Task: estimate the r2SCAN meta-GGA result for tetragonal NaLuCr2O8 (sodium lutetium chromium oxide) (space group I-4m2).
Answer: atomic volume 12.7 Å3/atom

Task: estimate the r2SCANh result for rhombohedral Li2TiTeO6 (space group R3).
Answer: calculated smallest direct band-gap energy E_g,dir 4.30 eV, ρ 4.86 g/cm3 and E_compound − E_competing phases 7 meV per atom
Measurements on Li2TiTeO6 (Pnn2) find a band gap of 3.67 eV.